First-principles data

| Crystal | Space group | Case | Method | Remark | Result | experimental value |
|---|---|---|---|---|---|---|
| w-AlN | - | (10-10) face, slab thickness = 5.4 Å | LDA | - | ionization potential 6.0 eV | AlN (P63mc): ionisation energy 9.5 eV (air-exposed epitaxial film, unchanged after sputter and anneal, synchrotron ARUPS) |
| ordered Cd0.5Mg0.5S0.5Te0.5 | P3m1 | (11-20) face, slab thickness = 8.6 Å | HSE06@PBE | - | calculated band gap 2.7 eV | - |
| ordered AlSb0.75P0.25 | P-42m | neutral point defect P(Al), -1% biaxial (001) strain, 32-atom supercell, elemental reference states | PBEsol | - | defect formation energy 1.7 eV | - |
| CdBiO2Cl | - | neutral point defect V(Bi) in a sheet, 20-atom cell, chemical potentials of the pure elements | PBEsol | - | defect formation energy 6.5 eV | - |
| anatase HfO2 | - | (001) face, slab thickness = 10.6 Å | PW91 | - | ionization potential 5.9 eV | - |
| ordered In0.25Ga0.25Al0.5P | Cm | point defect Si(Al) (site 2 of 4), x_Si = 12.5% | PBE | - | calculated widest gap near the Fermi level 1.222 eV; calculated gap between filled and empty levels 0.000 eV | - |
| beta-NaFeO2-type MgSiN2 | - | neutral point defect V(Si), periodic cell with 32 atoms | PBE0+D4 | - | calculated widest gap near the Fermi level 2.556 eV; calculated gap between filled and empty levels 2.036 eV; net spin moment of the cell 4 μB; largest spin moment on one atom 0.555 μB | undoped MgSiN2 (wurtzite-type superstructure, orthorhombic, Pna21): band gap 5.6 eV (powder, X-ray absorption and emission spectroscopy) |
| Ta2VB6 | R-3m | - | PBE | - | shear modulus (Hill average) 213.3 GPa; Young's modulus (Hill average) 515.3 GPa; highest zone-centre vibration of the computed cell 859.4 cm⁻¹; energy of mixing from VB2 and TaB2 in the P6/mmm structure 9.721 meV/atom; Poisson's ratio (Hill average) 0.208; longitudinal speed of sound in a polycrystal 7.616 km/s | - |
| ordered MoS0.25Se0.25Te1.5 | Pm | - | rev-vdW-DF2 | - | shear modulus (Hill average) 31.01 GPa; Young's modulus (Hill average) 74.45 GPa; Poisson's ratio (Hill average) 0.200 | - |
| sphalerite ZnTe | - | (110) face, slab thickness = 6.5 Å | WC | doubtful: it includes the strain energy of another functional's geometry | surface energy 0.4 J/m² | surface energy 0.56 J/m² ((110) face, fracture energy, fracture experiments) |
| Bi3SbS3Te3 | Pm | - | PBE+D3(BJ) | - | calculated smallest direct gap 0.359 eV | - |
| ordered Na0.5Li0.5Ta0.5Nb0.5O3 | R3 | - | SevenNet-l3i5 (machine-learned potential) | - | elastic constant C44 35.86 GPa; highest zone-centre vibration of the computed cell 886.0 cm⁻¹; energy of mixing from Li2TaNbO6 and Na2TaNbO6 in the R3 structure 14.10 meV/atom; Poisson's ratio (Hill average) 0.274; longitudinal speed of sound in a polycrystal 5.206 km/s; transverse speed of sound in a polycrystal 2.904 km/s | - |
| ordered Sc0.5Al0.5N | P3m1 | point defect Ge(N) (next to 3 Al and 1 Sc), substituted fraction x = 1/18 | PBEsol | - | net spin moment of the cell 1 μB; largest spin moment on one atom 0.182 μB | - |
| Ga2NAs | P3m1 | (11-20) face, slab thickness = 5.4 Å | r2SCAN+rVV10 | doubtful: it includes the strain energy of another functional's geometry | surface energy 0.6 J/m² | - |
| BiSb7Te3Se3 | Cm | - | PET-OMAD-S+D3(BJ) (machine-learned potential) | - | volume 28 Å³ per atom | - |
| TiTaSi4 | F222 | (110) face, slab thickness = 4.1 Å | AM05 | doubtful | density of states within about 0.2 eV of the Fermi level 0.704 states/eV per atom | - |
| AlGaMgS4 | R3m | atomically thin sheet, 1 ML | PBE+D3(BJ) | - | cleavage energy 0.9 J/m² | - |
| AuAg9In2 | P4/mmm | - | r2SCAN+rVV10 | doubtful | density of states within about 0.4 eV of the Fermi level 0.245 states/eV per atom | - |
| Hf2TiS3Se3 | Cm | - | r2SCAN+D3(BJ) | - | volume 23 Å³ per atom | - |
| PbMnCl2I2 | P2/m | atomically thin sheet, 2L | PBE+D3(BJ) | - | net moment 0.8 μB per atom | - |
| Bi2InSbTe6 | Pm | - | MACE-MPA-0+D3(BJ) (machine-learned potential) | - | lowest optical phonon at the zone centre (negative if imaginary) 34.21 cm⁻¹ | - |
| NaNbO3 | R3c | - | SevenNet-l3i5 (machine-learned potential) | - | volume 13 Å³ per atom | volume 11.93 Å³/atom (84 K, diffraction) |
| Hf3SSe5 | Cm | - | r2SCAN+D3(BJ) | - | volume 25 Å³ per atom | - |
| chalcopyrite CuInS2 | I-42d | (110) surface, 7.9 Å film | r2SCAN+D3(BJ) | - | calculated smallest direct gap 0.872 eV | bulk CuInS2 (I-42d): band gap 1.53 eV (bulk) |
| ordered Sn0.5Si0.5O2 | Cmmm | (010) face, slab thickness = 13.0 Å | PBEsol | - | electron affinity 5.9 eV | - |
| rutile WO2 | P4_2/mnm | (100) face, slab thickness = 7.5 Å | revPBE | doubtful: it includes the strain energy of another functional's geometry | surface energy 1.5 J/m² | - |
| Co2FeSi | Fm-3m | neutral Fe-on-Co antisite, 32-atom cell, from the pure elements | MACE-MPA-0 (machine-learned potential) | - | defect formation energy 0.0 eV | - |
| ScIn3C3 | P-6m2 | (11-20) surface, 3.8 Å film | r2SCAN | - | work function 4.1 eV | - |
| MoPI | P63mc | sheet, 1 layer | r2SCAN+rVV10 | doubtful | work function 3.4 eV | - |
| TaWMo | Fmm2 | (100) face, slab thickness = 6.3 Å | LDA | - | density of states within about 0.2 eV of the Fermi level 1.329 states/eV per atom | - |
| In4Ga3As4Sb3 | P1 | neutral Ga vacancy (site 2 of 3), 28-atom cell | PBEsol | - | mean outward shift of the defect site's first shell of neighbours -0.301 Å; largest shift of a host atom 0.640 Å | - |
| gray tin (Sn) | - | (110) face, H-terminated 9.4 Å slab | rVV10 | doubtful: it includes the strain energy of another functional's geometry | surface energy relative to the bulk and H2 molecules 0.650 J/m² | - |